We ran r²SCAN on monoclinic intermetallic FeGa2Sn (space group Pm) and found that its V/N is 20.5 A^3/atom.
When monoclinic Zn3O2(TeO3) (space group P2_1) (without spin polarization) is calculated with r2SCAN+rVV10, the V/N is 14.1 A^3/atom.
We ran r²SCAN on tetragonal intermetallic Fe6NiRh4Ga (space group P4/mmm) and found that its V/N is 12.8 A^3/atom.
We ran r2SCAN+rVV10 on monoclinic SiO2 (space group C2/m) (without spin polarization) and found that its V/N is 13.8 A^3/atom. In experiments on SiO2 (P3221), the volume is 12.58 Å³/atom (298 K, diffraction).
We ran r²SCAN on triclinic Cs3CdO2(NO3) (space group P-1) and found that its V/N is 22.9 A^3/atom.
When Y4Ge (space group P-3m1) is calculated with r²SCAN, the V/N is 31.1 A^3/atom.
We ran r²SCAN on YNbF6 (space group P-1) and found that its V/N is 15.2 A^3/atom.
When hexagonal YSi2N3 (space group P6_322) is calculated with r²SCAN, the V/N is 12.7 A^3/atom.
We ran r2SCAN+U on triclinic GaV2O5 (gallium vanadium oxide) (space group P-1) and found that its V/N is 10.3 A^3/atom.
When monoclinic Ti7B3 (titanium boride) (space group P2_1/m) is calculated with r²SCAN, the V/N is 13.3 A^3/atom.
We ran r²SCAN on rhombohedral Ca3ScAlSb4 (calcium scandium aluminum antimonide) (space group R3c) and found that its V/N is 29.4 A^3/atom.
We ran r2SCAN+rVV10 on BiSbS3 (space group R3m) and found that its V/N is 25.3 A^3/atom.
When tetragonal Au2TiSi (gold titanium silicide) (space group P4/nmm) is calculated with r²SCAN, the V/N is 16.7 A^3/atom.
When trigonal ZnAl3O5 (zinc aluminum oxide) (space group P3) is calculated with r²SCAN, the V/N is 9.2 A^3/atom.
When rhombohedral Bi2ZnTiO6 (bismuth zinc titanium oxide) (space group R3) is calculated with r²SCAN, the V/N is 12.8 A^3/atom.
When orthorhombic intermetallic ZrNiCu (space group Cmcm) (without spin polarization) is calculated with r²SCAN, the V/N is 14.8 A^3/atom.
When monoclinic LaBi2ScO6 (lanthanum bismuth scandium oxide) (space group Pc) is calculated with r2SCAN+rVV10, the V/N is 14.8 A^3/atom.
We ran r²SCAN on rhombohedral intermetallic HfNbNi2 (space group R3m) and found that its V/N is 14.6 A^3/atom.
We ran r2SCAN+U+rVV10 on monoclinic CrVF7 (chromium vanadium fluoride) (space group C2) and found that its V/N is 11.6 A^3/atom.
When trigonal MnGeTeO6 (space group P312) is calculated with r2SCAN+U+rVV10, the V/N is 10.9 A^3/atom.
When monoclinic BeB4O6(OH)2 (space group P2_1) is calculated with r²SCAN, the V/N is 7.0 A^3/atom.
When triclinic MgNi5As4 (magnesium nickel arsenide) (space group P-1) is calculated with r2SCAN+rVV10, the V/N is 14.0 A^3/atom.
When monoclinic PdGa2O5 (palladium gallium oxide) (space group C2/c) is calculated with r²SCAN, the V/N is 10.2 A^3/atom.
We ran r²SCAN on monoclinic Ca3TeSe2 (space group P2_1/m) and found that its V/N is 28.2 A^3/atom.
When monoclinic PdC (palladium carbide) (space group P2_1/m) is calculated with r2SCAN+rVV10, the V/N is 11.9 A^3/atom.
When hexagonal La2In3N5 (lanthanum indium nitride) (space group P6_3/mmc) is calculated with r²SCAN, the V/N is 17.7 A^3/atom.
We ran r²SCAN on tetragonal CoGaGe2 (cobalt gallium germanide) (space group I4/mmm) and found that its V/N is 15.7 A^3/atom.
When LaCu5Si (space group C2/m) is calculated with r²SCAN, the V/N is 15.7 A^3/atom.
We ran r²SCAN on tetragonal Fe4Al3Ge (iron aluminum germanide) (space group I4/mmm) and found that its V/N is 12.6 A^3/atom.
When triclinic PNTe (space group P-1) is calculated with r2SCAN+rVV10, the V/N is 20.6 A^3/atom.
When monoclinic Rh3V2O10 (rhodium vanadium oxide) (space group P2_1/c) is calculated with r2SCAN+rVV10, the V/N is 10.1 A^3/atom.
We ran r²SCAN on rhombohedral intermetallic NiIr (space group R-3m) and found that its V/N is 12.7 A^3/atom.